## Be4SeS3 (P-43m)
hybrid DFT (HSE06) results
theoretical band gap: 3.5 eV

## Hf3ON3Cl (R-3m)
DFT (r2SCAN) results
shear modulus: 13 GPa
Young's modulus: 36 GPa

## Ti7Ge2N10 (P-3m1)
DFT (r2SCAN) results
net moment: 0.0 μB/atom

## Ti2O2N (P-3m1)
DFT (r2SCAN) results
volume: 11 Å³/atom

## RbBaSb (P63/mmc), temperature: 300
DFT (r2SCAN) results
lattice thermal conductivity along c at 300 K by the Boltzmann equation in r2SCAN: 1.01 W/(m K)

## CrWO4 (Cmmm), temperature: 300, mass of: Cr, mass: 184.0
Boltzmann equation in r2SCAN+U, with Cr's mass set to 184 results
remark: without scattering by spins
lattice thermal conductivity along b at 300 K by the Boltzmann equation in r2SCAN+U, with one element's mass changed: 32.42 W/(m K)
lattice thermal conductivity along c at 300 K by the Boltzmann equation in r2SCAN+U, with one element's mass changed: 60.88 W/(m K)

## SrAl5Si (P4/mmm)
DFT (r2SCAN) results
width of the hyperbolic range of photon energy: 0.23 eV
chroma C*: 1
lightness L*: 91
redness a*: -1
yellowness b*: -1
least plasma energy over polarisations: 2.96 eV

## ScHSe (P-6m2)
DFT (r2SCAN) results
density: 4.98 g/cm³
energy above competing phases: -51 meV/atom
cohesive energy: 4.37 eV/atom

## TaSbO5 (Cc)
a calculation of effective masses (r2SCAN on HSE06's structure, without spin-orbit coupling) results
density-of-states mass of the electrons: 0.71 mₑ
density-of-states mass of the holes: 6.59 mₑ
mean hole mass: 6.03 mₑ
electrons' least distance to the next band, among the states near their edge: 0.55 eV
electron mass in the lightest direction: 0.54 mₑ
electron mass in the heaviest direction: 1.12 mₑ

## perovskite BaZrS3 (Pnma)
Boltzmann equation in r2SCAN+rVV10 results
share of the lattice thermal conductivity that is tunnelling between modes at 300 K by the Boltzmann equation in r2SCAN: 22.00 %
ratio of the best direction's lattice thermal conductivity to the worst's at 300 K by the Boltzmann equation in r2SCAN: 1.15
lattice thermal conductivity in its worst direction at 300 K by the Boltzmann equation in r2SCAN: 1.84 W/(m K)
mean width of the phonons, as a share of their frequency, at 300 K by the Boltzmann equation in r2SCAN: 4.40 %
mean lattice thermal conductivity at 300 K by the Boltzmann equation in r2SCAN: 1.97 W/(m K)
measured: thermal conductivity = 1.55 W/(m K) (295 K, time-domain thermoreflectance)

## orthorhombic germanium telluride
HSE06 with spin-orbit coupling results
theoretical band gap: 0.5 eV
measured: GeTe (amorphous): optical gap = 0.7 eV (298 K, Tauc gap)

## α-ruthenium tetraphosphide, (10-1)-oriented surface
DFT (r2SCAN) results
remark: may be polar
surface energy: 1.4 J/m2

## LiI (I4/mmm)
r2SCAN+D4 results
energy of formation: -1.4 eV/atom
measured: LiI (cubic, Fm-3m): formation enthalpy = -270.3 kJ/mol, or -1.401 eV/atom (298 K)

## BeCo2O4 (Imma)
DFT (r2SCAN) results
electronic permittivity by r2SCAN: 7.56

## Ba4Pd3Cu3 (R3m)
r2SCAN+rVV10 results
density: 6.06 g/cm³
energy above competing phases: 45 meV/atom
cohesive energy: 3.77 eV/atom
states at Fermi level: 0.48 per eV per atom

## C40 niobium disilicide (P6222), (22-43)-oriented surface
DFT (r2SCAN) results
work function: 4.4 eV
measured: NbSi2 (P6222): work function = 4.2 eV